| Crystal | Symmetry | System | Theory | Calculated Eg [eV] | measured |
|---|---|---|---|---|---|
| tetragonal cadmium orthogermanate (Cd₂GeO₄) | I4/mmm | - | DD-RSH-CAM | 3.03 | Cd2GeO4 (Pnma): band gap 3.15 eV (powder, photoelectrolysis spectra) |
| orthorhombic Rh₅Ta | Cmmm | under biaxial strain of +1% in the (010) plane, other dimensions fixed | r²SCAN+SOC | 0.00 | - |